According to r2SCAN, Rb₂O (I4₁/amd) has a calculated VBM–CBM gap of 0.0 eV.
At the HSEsol level, C₈H₂I₄O₄ (C2/m) shows a calculated VBM–CBM gap of 3.3 eV.
According to HSE06, tetragonal CaTiO3 (I4/mcm) (+1.5% shear strain between [100] and [001]) has a calculated VBM–CBM gap of 3.8 eV. Measurements on unstrained CaTiO3 (Pnma) find a band gap of 3.2 eV (powder, 295 K, UV-vis absorption).
According to PBEsol, Al₂Ga₂N₃P (Cm) (+2% uniaxial strain along [001], other dimensions held) has a calculated VBM–CBM gap of 0.0 eV.
According to HSE06, ZnCu₂IrSc₄ (R3̄m) has a calculated VBM–CBM gap of 0.0 eV.
According to HSE06+D3, C₁₀H₁₈ (P2₁/c) has a calculated VBM–CBM gap of 7.5 eV.
At the HSE06 level, AuMgRbTe₂ (I4̄m2) shows a calculated VBM–CBM gap of 1.6 eV.
According to optB88-vdW, Ir (+1.5% biaxial strain in the (110) plane) has a calculated VBM–CBM gap of 0.0 eV. In experiments on unstrained Ir (Fm-3m), the band gap is 0 eV (a metal, no gap).